ScAlN2 (space group P4/mmm) by r2SCAN meta-GGA -> computed smallest direct gap 1.185 eV
hexagonal intermetallic LaZn2 (space group P6/mmm) by DFT-LDA -> volume 20.7 Å³ per atom [measured: LaZn2 (Imma): volume 23.00 Å³/atom (diffraction)]
orthorhombic niobium molybdenum sulfide NbMo3S8 (space group Imm2), (010)-plane biaxial strain: +2.4%, cell clamped out of plane by r²SCAN+D3(BJ) (remark: doubtful) -> density of states within about 0.4 eV of the Fermi level 0.220 states/eV per atom
zinc-blende ZnSe (space group F-43m), -0.75% biaxial strain in the (110) plane by DFT (PBEsol) -> volume 22.2 Å³ per atom [measured: unstrained ZnSe (F-43m): volume 22.55 Å³/atom (diffraction)]
monoclinic indium aluminum antimonide In5AlSb6 (space group Cm) by r2SCAN meta-GGA -> volume 34.2 Å³ per atom
hexagonal titanium molybdenum nitride TiMoN2 (space group P-6m2) by DFT (PBEsol) -> density of states within about 0.2 eV of the Fermi level 0.431 states/eV per atom, mean Fermi velocity 4.775 10⁵ m/s, shear modulus (Hill average) 67.46 GPa, Young's modulus (Hill average) 187.0 GPa, elastic constant C11 348.2 GPa, elastic constant C12 296.6 GPa
tetragonal hafnium vanadium oxide HfVO4 (space group I-4m2), initialized in the I-4m2 phase by DFT (PBEsol) -> lattice constant a 3.840 Å, lattice constant c 9.923 Å, density 6.658 g/cm³, mean distance to the nearest neighbour 1.947 Å, shortest distance from V to another atom 1.930 Å
orthorhombic manganese tantalum niobium oxide Mn2TaNbO7 (space group Cmc21) by r2SCAN meta-GGA -> largest spin moment on one atom 4.580 μB
tetragonal Si2GeC (space group P-4m2) by GFN1-xTB (tight binding) -> volume 16.3 Å³ per atom
orthorhombic HfGe2SiO8 (space group Immm) by PET-MAD-S 1.6 (machine-learned potential) (remark: without LO-TO splitting) -> highest zone-center phonon frequency 898 cm⁻¹
orthorhombic sodium lithium gold germanide NaLiAu2Ge2 (space group Imm2) by PET-OMat-S (machine-learned potential) -> formation energy -0.35 eV per atom
orthorhombic Pb3GeSn2 (space group Imm2), +4.5% equibiaxial strain in (010) by DFT (PBE) -> density of states within about 0.2 eV of the Fermi level 0.259 states/eV per atom, energy relative to the unstrained cell 27.76 meV/atom, mean in-plane stress, positive in tension 2.336 GPa
tetragonal intermetallic CaHgSn2 (space group P4/mmm) by DFT (PBE) -> density of states within about 0.2 eV of the Fermi level 0.519 states/eV per atom
tetragonal lead zirconium hafnium oxide Pb2ZrHfO6 (space group P4mm) by HSE06@PBE -> computed band gap 3.25 eV
BaMgHfTiO6 (space group F-43m) by DFT (PBEsol) (remark: doubtful) -> hole mass (harmonic mean over directions) 1.337 m_e
B2 TiRu by DFT (PBEsol) -> formation energy -0.74 eV per atom [measured: formation enthalpy -154 kJ/mol, or -0.7981 eV/atom (calorimetry)]
cubic barium iron tungsten oxide Ba2FeWO6 (space group Fm-3m), +1% equibiaxial strain in (001) by CHGNet 0.3.0 (machine-learned potential) -> volume 14.2 Å³ per atom [measured: unstrained Ba2FeWO6 (Fm-3m): volume 13.46 Å³/atom (diffraction)]
Sb4S3SeTe2, freestanding sheet, +4% uniaxial strain along the shortest lattice vector by PET-OMat-S (machine-learned potential) (remark: without LO-TO splitting) -> highest zone-center phonon frequency 239 cm⁻¹
orthorhombic ZnCuOS (space group Pmmm) by r2SCAN meta-GGA -> density of states within about 0.2 eV of the Fermi level 0.416 states/eV per atom, mean Fermi velocity 4.219 10⁵ m/s
cubic gallium phosphide (GaP) (space group F-43m), using the InP cell parameters by HSE06 hybrid DFT -> computed smallest direct gap 0.526 eV [measured: unstrained GaP (zincblende, F-43m): smallest direct gap 2.8 eV (Γ15v to Γ1c)]
hexagonal ZrSiC2 (space group P63mc) by HSE06@PBE -> computed band gap 1.60 eV
NaYIr5Cu5 (space group Cmm2) by PET-MAD-S 1.6 (machine-learned potential) (remark: without LO-TO splitting) -> highest zone-center phonon frequency 318 cm⁻¹
α-silicon nitride, -1.5% [11-20] uniaxial strain by GFN1-xTB (tight binding) -> volume 11.4 Å³ per atom [measured: unstrained Si3N4 (P31c): volume 10.49 Å³/atom (diffraction)]
hexagonal intermetallic Zr3Mn3Sn2 (space group P-6m2), using the Ti3Mn3Sn2 cell parameters by AM05 -> computed band gap 0.00 eV